DFT results

formula  space group  case  functional  result  experimental value
CoNi2  P-3m1  double counting: fixed, kelvin: 600  PBEsol+DMFT at 600 K with a fixed double counting, paramagnetic  paramagnet's gap by DMFT 0.0 eV; mass enhancement by DMFT 2.10; electronic heat capacity coefficient γ by DMFT, per formula unit 53.5 mJ/(mol K²); paramagnet's largest lasting local moment along one axis by DMFT 0.90 μB; largest instantaneous local moment along one axis by DMFT 1.66 μB  -
TaNb3Mn8AlSn3  Pm-3m  double counting: fixed, bands: r2scan, kelvin: 600  r2SCAN+DMFT at 600 K with a fixed double counting, paramagnetic  paramagnet's gap by DMFT 0.0 eV; paramagnet's largest lasting local moment along one axis by DMFT 0.99 μB; largest instantaneous local moment along one axis by DMFT 2.19 μB  -
monoclinic Ti10Sc8N21  Cm, #8  -  r2SCAN+DMFT at 600 K with a fixed double counting, paramagnetic  paramagnet's gap by DMFT 0.0 eV; mass enhancement by DMFT 1.07; electronic heat capacity coefficient γ by DMFT, per formula unit 8.0 mJ/(mol K²); largest instantaneous local moment along one axis by DMFT 1.34 μB; paramagnet's largest lasting local moment along one axis by DMFT 0.08 μB  -
cubic Mn2VTa  Fm-3m, #225  double counting: fixed, bands: r2scan, kelvin: 600  r2SCAN+DMFT at 600 K with a fixed double counting, paramagnetic  paramagnet's gap by DMFT 0.0 eV; mass enhancement by DMFT 1.16; electronic heat capacity coefficient γ by DMFT, per formula unit 3.4 mJ/(mol K²); paramagnet's largest lasting local moment along one axis by DMFT 0.01 μB; largest instantaneous local moment along one axis by DMFT 1.81 μB  -
cubic V4BaSb12  Im-3, #204  j: 0.45, double counting: fixed, kelvin: 600  PBEsol+DMFT at 600 K with J = 0.45 eV and a fixed double counting, paramagnetic  paramagnet's gap by DMFT 0.0 eV; paramagnet's largest lasting local moment along one axis by DMFT 1.80 μB; largest instantaneous local moment along one axis by DMFT 2.44 μB  -
hexagonal InMn2C  P63/mmc, #194  double counting: fixed, bands: r2scan, kelvin: 600  r2SCAN+DMFT at 600 K with a fixed double counting, paramagnetic  paramagnet's gap by DMFT 0.0 eV; lasting local moment by DMFT 1.55 μB; instantaneous local moment by DMFT 2.45 μB  -
rhombohedral AlMn2C  R-3m, #166  double counting: fixed, bands: r2scan, kelvin: 300  r2SCAN+DMFT at 300 K with a fixed double counting, paramagnetic  paramagnet's gap by DMFT 0.0 eV; paramagnet's largest lasting local moment along one axis by DMFT 0.51 μB; largest instantaneous local moment along one axis by DMFT 2.08 μB  -
trigonal InRhNi4  P3m1, #156  double counting: fixed, bands: r2scan, kelvin: 600  r2SCAN+DMFT at 600 K with a fixed double counting, paramagnetic  paramagnet's gap by DMFT 0.0 eV; paramagnet's largest lasting local moment along one axis by DMFT 0.23 μB; largest instantaneous local moment along one axis by DMFT 1.17 μB  -
W7Mo  R-3m  -  r2SCAN+DMFT at 600 K with a fixed double counting, paramagnetic  paramagnet's gap by DMFT 0.0 eV; mass enhancement by DMFT 1.00; electronic heat capacity coefficient γ by DMFT, per formula unit 8.8 mJ/(mol K²); largest instantaneous local moment along one axis by DMFT 1.70 μB; paramagnet's largest lasting local moment along one axis by DMFT 0.10 μB  -
orthorhombic Ga3Rh  Cmcm, #63  -  r2SCAN+DMFT at 600 K with a fixed double counting, paramagnetic  paramagnet's gap by DMFT 0.0 eV; mass enhancement by DMFT 1.04; electronic heat capacity coefficient γ by DMFT, per formula unit 3.1 mJ/(mol K²); largest instantaneous local moment along one axis by DMFT 1.19 μB; paramagnet's largest lasting local moment along one axis by DMFT 0.01 μB  -
tetragonal Co4Ge5  P-4c2, #116  double counting: fixed, bands: r2scan, kelvin: 600  r2SCAN+DMFT at 600 K with a fixed double counting, paramagnetic  paramagnet's gap by DMFT 0.0 eV; mass enhancement by DMFT 1.29; paramagnet's largest lasting local moment along one axis by DMFT 0.07 μB; largest instantaneous local moment along one axis by DMFT 1.38 μB  -
D019 Co3Ti  P63/mmc, #194  double counting: fixed, bands: r2scan, kelvin: 600  r2SCAN+DMFT at 600 K with a fixed double counting, paramagnetic  paramagnet's gap by DMFT 0.0 eV; mass enhancement by DMFT 1.39; electronic heat capacity coefficient γ by DMFT, per formula unit 17.4 mJ/(mol K²); paramagnet's largest lasting local moment along one axis by DMFT 0.25 μB; largest instantaneous local moment along one axis by DMFT 1.59 μB  -
Fe6Ni2Al  R-3  double counting: fixed, bands: r2scan, kelvin: 600  r2SCAN+DMFT at 600 K with a fixed double counting, paramagnetic  paramagnet's gap by DMFT 0.0 eV; paramagnet's largest lasting local moment along one axis by DMFT 1.77 μB; largest instantaneous local moment along one axis by DMFT 2.33 μB  -
Ti5Fe6Ga  Cmmm  double counting: fixed, bands: pbesol, kelvin: 600  PBEsol+DMFT at 600 K with a fixed double counting, paramagnetic  paramagnet's gap by DMFT 0.0 eV; mass enhancement by DMFT 1.27; electronic heat capacity coefficient γ by DMFT, per formula unit 16.5 mJ/(mol K²); paramagnet's largest lasting local moment along one axis by DMFT 0.16 μB; largest instantaneous local moment along one axis by DMFT 1.67 μB  -
tetragonal VMnN  P4/nmm, #129  double counting: following, bands: pbesol, kelvin: 600  PBEsol+DMFT at 600 K, paramagnetic  paramagnet's gap by DMFT 0.0 eV; mass enhancement by DMFT 2.02; electronic heat capacity coefficient γ by DMFT, per formula unit 13.7 mJ/(mol K²); lasting local moment by DMFT 1.09 μB; instantaneous local moment by DMFT 2.29 μB  -
cubic InPdCoZr  F-43m, #216  double counting: fixed, bands: r2scan, kelvin: 600  r2SCAN+DMFT at 600 K with a fixed double counting, paramagnetic  paramagnet's gap by DMFT 0.0 eV; paramagnet's largest lasting local moment along one axis by DMFT 0.90 μB; largest instantaneous local moment along one axis by DMFT 1.55 μB  -
D019 Co3Pt  P63/mmc  double counting: fixed, bands: pbesol, kelvin: 600  PBEsol+DMFT at 600 K with a fixed double counting, paramagnetic  paramagnet's gap by DMFT 0.0 eV; mass enhancement by DMFT 2.31; electronic heat capacity coefficient γ by DMFT, per formula unit 74.9 mJ/(mol K²); paramagnet's largest lasting local moment along one axis by DMFT 0.95 μB; largest instantaneous local moment along one axis by DMFT 1.69 μB  -
tetragonal InPdCoSc  P4/nmm, #129  double counting: fixed, bands: pbesol, kelvin: 600  PBEsol+DMFT at 600 K with a fixed double counting, paramagnetic  paramagnet's gap by DMFT 0.0 eV; mass enhancement by DMFT 1.95; electronic heat capacity coefficient γ by DMFT, per formula unit 21.0 mJ/(mol K²); paramagnet's largest lasting local moment along one axis by DMFT 0.61 μB; largest instantaneous local moment along one axis by DMFT 1.51 μB  -
TiMo4Fe3  R-3m  double counting: fixed, kelvin: 600  PBEsol+DMFT at 600 K with a fixed double counting, paramagnetic  paramagnet's gap by DMFT 0.0 eV; mass enhancement by DMFT 3.20; electronic heat capacity coefficient γ by DMFT, per formula unit 127.5 mJ/(mol K²); paramagnet's largest lasting local moment along one axis by DMFT 1.40 μB; largest instantaneous local moment along one axis by DMFT 2.12 μB  -
monoclinic NiCo3Fe4  P2/m, #10  -  PBEsol+DMFT at 600 K with a fixed double counting, paramagnetic  paramagnet's gap by DMFT 0.0 eV; largest instantaneous local moment along one axis by DMFT 2.68 μB; paramagnet's largest lasting local moment along one axis by DMFT 2.41 μB  -
Ti3Se4  P63/m  double counting: fixed, bands: r2scan, kelvin: 600  r2SCAN+DMFT at 600 K with a fixed double counting, paramagnetic  paramagnet's gap by DMFT 0.0 eV; mass enhancement by DMFT 1.35; electronic heat capacity coefficient γ by DMFT, per formula unit 9.6 mJ/(mol K²); paramagnet's largest lasting local moment along one axis by DMFT 0.23 μB; largest instantaneous local moment along one axis by DMFT 1.57 μB  Ti3Se4 (C2/m): band gap 0 eV (metallic, no gap)
tetragonal Cu2Pd3Ni  P4/mmm, #123  u: 7.1, double counting: fixed, bands: r2scan, kelvin: 600  r2SCAN+DMFT at 600 K with U = 7.1 eV and a fixed double counting, paramagnetic  paramagnet's gap by DMFT 0.0 eV; paramagnet's largest lasting local moment along one axis by DMFT 0.76 μB; largest instantaneous local moment along one axis by DMFT 1.05 μB  -
cubic Cu4Pd3Ni  Im-3m, #229  double counting: fixed, bands: r2scan, kelvin: 600  r2SCAN+DMFT at 600 K with a fixed double counting, paramagnetic  paramagnet's gap by DMFT 0.0 eV; paramagnet's largest lasting local moment along one axis by DMFT 0.60 μB; largest instantaneous local moment along one axis by DMFT 0.99 μB  -
YFe2B2  I4/mmm  double counting: fixed, bands: r2scan, kelvin: 600  r2SCAN+DMFT at 600 K with a fixed double counting, paramagnetic  paramagnet's gap by DMFT 0.0 eV; paramagnet's largest lasting local moment along one axis by DMFT 0.60 μB; largest instantaneous local moment along one axis by DMFT 1.83 μB  -